{"formula": "Co4Ni3Cu", "sg": "Pmmm", "case": "+3% uniaxial strain along [010]", "xc": "r2SCAN+rVV10", "net magnetic moment [μB/atom]": 1.2}
{"formula": "tetragonal ScInAl2N4", "sg": "I-4, #82", "case": "+2.4% [001] uniaxial strain, lateral dimensions fixed", "xc": "PBEsol", "energy relative to the unstrained cell [meV/atom]": 4.485, "uniaxial stress, positive in tension [GPa]": 4.814}
{"formula": "CaF2", "sg": "Pmc21", "xc": "PBE+D4", "volume [Å³/atom]": 15, "measured": "CaF2 (Fm-3m): volume 13.59 Å³/atom (diffraction)"}
{"formula": "B31 NiSi", "case": "(010) biaxial strain, ε_∥ = -2.4%, ε_⊥ = 0", "xc": "LDA", "remark": "doubtful", "energy relative to the unstrained cell [meV/atom]": 18.00}
{"formula": "orthorhombic Li2NiTa2O7", "sg": "Cmcm, #63", "xc": "PBE+U", "largest spin moment on one atom [μB]": 1.800}
{"formula": "tetragonal HfSnO4", "sg": "P-4m2, #115", "xc": "GW (G₀W₀@PBE)", "calculated smallest direct gap [eV]": 3.082}
{"formula": "trigonal ordered Ge0.625Si0.375", "sg": "P3m1, #156", "case": "uniaxially strained by -1% along [11-20]", "xc": "LDA", "calculated band gap [eV]": 0.2}
{"formula": "monoclinic Na2SnCSiO7", "sg": "P2_1/m, #11", "xc": "PBEsol", "density [g/cm³]": 3.287, "mean distance to the nearest neighbour [Å]": 1.656, "lattice constant a [Å]": 5.278, "lattice constant b [Å]": 6.648, "lattice constant c [Å]": 9.125, "β of the conventional cell [°]": 91.63}
{"formula": "wurtzite InAs", "xc": "GFN1-xTB (tight binding)", "volume [Å³/atom]": 28, "measured": "InAs (F-43m): volume 27.79 Å³/atom (diffraction)"}
{"formula": "Sb2Te3", "case": "2D slab, strained +1.5% along both in-plane axes", "xc": "PBEsol", "ionization energy [eV]": 5.0}
{"formula": "trigonal HfSi4C5", "sg": "P3m1, #156", "xc": "PET-OMat-S (machine-learned potential)", "remark": "without LO-TO splitting", "highest zone-center phonon frequency [cm-1]": 885}
{"formula": "monoclinic AsB3O6", "sg": "C2, #5", "case": "uniaxially strained by +3% along [001]", "xc": "r2SCAN", "lattice constant a [Å]": 6.947, "lattice constant b [Å]": 5.091, "lattice constant c [Å]": 6.468, "density [g/cm³]": 3.062, "mean distance to the nearest neighbour [Å]": 1.410, "shortest distance from As to its first shell of neighbours [Å]": 1.766}
{"formula": "FeSi-type RuSi", "sg": "P2_13, #198", "xc": "PBEsol", "lattice constant a [Å]": 4.690, "density [g/cm³]": 8.316, "mean distance to the nearest neighbour [Å]": 2.380, "shortest distance from Si to its first shell of neighbours [Å]": 2.380, "longest distance from Si to its first shell of neighbours [Å]": 2.913, "measured": "a = 4.703 Å (FeSi type), density 8.25 g/cm³ (FeSi type)"}
{"formula": "rhombohedral ordered Sn0.2Si0.3Ge0.5", "sg": "R3m, #160", "xc": "PBE", "lattice constant a [Å]": 4.129, "lattice constant c [Å]": 50.78, "density [g/cm³]": 4.551, "mean distance to the nearest neighbour [Å]": 2.485}
{"formula": "trigonal SnGe2C", "sg": "P3m1, #156", "xc": "PBE", "remark": "doubtful: it includes the strain energy of another functional's geometry", "formation energy [eV/atom]": 0.4}
{"formula": "orthorhombic Rh2P", "sg": "Pnma, #62", "xc": "vdW-DF-C09", "remark": "doubtful", "density of states within about 0.4 eV of the Fermi level [states/eV per atom]": 0.636}
{"formula": "tetragonal PtAl2", "sg": "I4/mmm, #139", "case": "-3% (001) biaxial strain", "xc": "PET-OMat-S (machine-learned potential)", "energy relative to the unstrained cell [meV/atom]": 22.99, "mean in-plane stress, positive in tension [GPa]": -8.067}
{"formula": "orthorhombic BiSbSe2I2", "sg": "Pmn2_1, #31", "xc": "PBE+D3(BJ)", "hole mass (harmonic mean over directions) [m_e]": 0.703}
{"formula": "Ag3In3Au2", "sg": "Pmm2", "case": "at 4 GPa", "xc": "r2SCAN", "volume [Å³/atom]": 19}
{"formula": "tetragonal LiMg14SbO16", "sg": "P4/mmm, #123", "case": "-1.5% (110) biaxial strain", "xc": "PBEsol", "volume [Å³/atom]": 10}
{"formula": "trigonal ordered Cd0.75Zn0.25Se", "sg": "P3m1, #156", "xc": "LDA", "calculated smallest direct gap [eV]": 0.452}
{"formula": "orthorhombic NaAlAsI", "sg": "Fmmm, #69", "case": "+0.5% (010) biaxial strain", "xc": "MACE-MPA-0+D3(BJ) (machine-learned potential)", "energy relative to the unstrained cell [meV/atom]": 0.294, "mean in-plane stress, positive in tension [GPa]": 0.358}
{"formula": "orthorhombic Ga2AlAs3", "sg": "Imm2, #44", "case": "lattice fixed to that of Ga2AlP3", "xc": "PET-OMat-S (machine-learned potential)", "lowest optical phonon at the zone centre (negative if imaginary) [cm⁻¹]": 58.84}
{"formula": "trigonal Al4In4Sb5As3", "sg": "P3m1, #156", "xc": "PBE", "density [g/cm³]": 4.741, "mean distance to the nearest neighbour [Å]": 2.674, "lattice constant a [Å]": 4.408, "lattice constant c [Å]": 29.15, "mean distance from the In site to its 4 nearest neighbours [Å]": 2.764}
{"formula": "trigonal Zr10AlPb6Sn", "sg": "P-31m, #162", "xc": "MACE-MPA-0 (machine-learned potential)", "shear modulus (Hill average) [GPa]": 60.37, "Young's modulus (Hill average) [GPa]": 152.7, "elastic constant C11 [GPa]": 204.3, "elastic constant C12 [GPa]": 78.97, "elastic constant C13 [GPa]": 59.95, "elastic constant C33 [GPa]": 172.1}
{"formula": "hexagonal K2S", "sg": "P6_3/mmc, #194", "xc": "GW (G₀W₀@LDA)", "calculated band gap [eV]": 4.0}
{"formula": "trigonal GaVC2", "sg": "P3m1, #156", "case": "uniaxially strained by -0.75% along [0001]", "xc": "PBE", "hole mass (harmonic mean over directions) [m_e]": 0.751, "energy relative to the unstrained cell [meV/atom]": 0.482, "uniaxial stress, positive in tension [GPa]": -1.624}
{"formula": "Ag2SnWO6", "sg": "R-3", "xc": "PBEsol", "volume [Å³/atom]": 12}
{"formula": "rhombohedral Mg2SnSiO6", "sg": "R3, #146", "xc": "r2SCAN+D3(BJ)", "formation energy [eV/atom]": -2.7}
{"formula": "monoclinic Li2N2S3O3", "sg": "C2, #5", "case": "+2% [100] uniaxial strain, lateral dimensions fixed", "xc": "PBE+D3", "remark": "doubtful", "hole mass (harmonic mean over directions) [m_e]": 2.034}
{"formula": "cubic TaCo2", "sg": "Fd-3m, #227", "xc": "LDA", "remark": "doubtful", "volume [Å³/atom]": 12, "measured": "volume 12.59 Å³/atom (diffraction)"}
{"formula": "BaSrTi2O6", "sg": "Amm2", "xc": "PBEsol", "calculated band gap [eV]": 1.8, "measured": "BaSrTi2O6 (alloy, Pm-3m): band gap 3.46 eV (film, optical absorption edge)"}